SnSi2 (I-4m2); r²SCAN; a-axis lattice constant 4.105 Å; unit cell dimension c 17.53 Å; crystal density 3.932 g/cm³; mean NN distance 2.493 Å; minimum first-shell distance around Si 2.419 Å; first-shell Si bond distance (max.) 2.578 Å
Ga3Al2N4P (R3m), +0.5% biaxial strain in the (10-10) plane; r²SCAN+D3(BJ); V/N 12.4 Å3/atom
SrScPt2Zn (I-4m2); r²SCAN+SOC; ΔH_f -0.94 eV/atom
HfTaTiSi6 (P2); PET-OMAD-S (machine-learned potential) (remark: without LO-TO splitting); top zone-centre optical mode 383 cm-1
SnSe2 (I4/mcm); r²SCAN; V/N 25.9 Å3/atom [experiment: SnSe2 (P-3m1): volume = 25.73 Å³/atom (diffraction)]
MgTaAu2 (P4/mmm); HSE; computed energy band gap 0.00 eV
ZrPtNi4 (F-43m); GGA-PBEsol; VRH Poisson's ratio 0.296; longitudinal sound velocity v_l (polycrystalline) 5.658 km/s; transverse wave speed c_T in a polycrystalline solid 3.046 km/s; Debye temperature derived from elastic moduli 436.2 K
MgSnO3 (Cmcm); rigid-ion Morse (force field); V/N 11.0 Å3/atom
AgHg2GaSe4 (I-42m); DFT-LDA; ΔH_f -0.30 eV/atom
NaSeO4 (P-1); MACE-MPA-0 (machine-learned potential); G_Hill 14.02 GPa; Hill-averaged Young's modulus 36.03 GPa; VRH Poisson's ratio 0.285; longitudinal sound velocity v_l (polycrystalline) 3.921 km/s; transverse wave speed c_T in a polycrystalline solid 2.152 km/s; Debye temperature derived from elastic moduli 288.5 K
GeSe2 (Fdd2); GGA-PBEsol (remark: without LO-TO splitting); top zone-centre optical mode 314 cm-1
Sc2S3 (P-3m1); r²SCAN+rVV10; V/N 21.5 Å3/atom